NbCo<sub>2</sub>Al<sub>3</sub> (space group P4/mmm) by DFT-PBEsol -> volume 12.9 A^3/atom
Ta<sub>4</sub>Mo<sub>3</sub> (space group P6/mmm) by HSE12 -> volume 17.3 A^3/atom
hexagonal HfB<sub>2</sub>, +2% [1-100] uniaxial strain by PET-OMAD-S (machine-learned potential) -> volume 9.9 A^3/atom [lab value: unstrained HfB2 (P6/mmm): volume 9.90 Å³/atom (diffraction)]
HfZr<sub>2</sub>Co<sub>3</sub>Zn<sub>3</sub>In<sub>3</sub> (space group Imm2) by TM (remark: doubtful: the cell isn't fully relaxed) -> volume 15.8 A^3/atom
NiWSe<sub>4</sub> (space group P2/c) by DFT-r2SCAN -> volume 19.2 A^3/atom
hexagonal Mg<sub>3</sub>BN<sub>3</sub>, +0.75% biaxial strain parallel to (0001) by PET-MAD-S 1.6 (machine-learned potential) -> volume 12.5 A^3/atom [lab value: unstrained Mg3BN3 (P63/mmc): volume 12.46 Å³/atom (diffraction)]
SrCdSi (space group P6<sub>3</sub>/mmc) by DFT-r2SCAN -> volume 26.5 A^3/atom
La<sub>2</sub>RuSe (space group P4/mmm) by MACE-MPA-0 (machine-learned potential) -> volume 27.2 A^3/atom
LiTi2As3 (space group P-4m2) by DFT-PBEsol -> volume 15.8 A^3/atom
CdFe<sub>2</sub>SiP (space group I4mm) by vdW-DF-cx -> volume 13.7 A^3/atom
YAuSTe (space group R-3m) by DFT-r2SCAN -> volume 25.5 A^3/atom
LiSr<sub>2</sub>BiO (space group P4/mmm) by DFT-HSE06 -> volume 24.0 A^3/atom
MgHg<sub>2</sub>Te<sub>3</sub> (space group Imm2), at p = 6 GPa by DFT (LDA) -> volume 29.8 A^3/atom
full-Heusler TaFe<sub>2</sub>Al (space group Fm-3m), +2.4% biaxial strain parallel to (110) by PET-OMat-S (machine-learned potential) -> volume 13.3 A^3/atom
BaSr<sub>3</sub>Zn<sub>2</sub> (space group P4mm), +2% [001] uniaxial strain by PBEsol+D3(BJ) -> volume 34.6 A^3/atom
NaBiS<sub>2</sub> (space group R-3m) by DFT-PBEsol -> volume 23.5 A^3/atom
HfP2 (space group P6/mmm) by DFT-HSE06 -> volume 16.0 A^3/atom
CaZnAuAl (space group Cmc21) by PET-OMat-S (machine-learned potential) -> volume 20.2 A^3/atom
ZrHf<sub>2</sub>SSe<sub>5</sub> (space group P3m1), -1% [11-20] uniaxial strain by r²SCAN+rVV10 -> volume 24.7 A^3/atom
ZrNbN<sub>2</sub> (space group Pmma) by SevenNet-0 (machine-learned potential) -> volume 11.6 A^3/atom
NbW<sub>4</sub> (space group I4/mmm) by MS-B86bl -> volume 16.1 A^3/atom
KTaF6 (space group R-3) by PET-MAD-S 1.6+D3(BJ) (machine-learned potential) -> volume 23.1 A^3/atom
Ti2SSeTe2 (space group P3m1) by rVV10 -> volume 24.9 A^3/atom
PbHg<sub>2</sub>Zn<sub>2</sub>Se<sub>5</sub> (space group I-4m2) by mBEEF -> volume 28.6 A^3/atom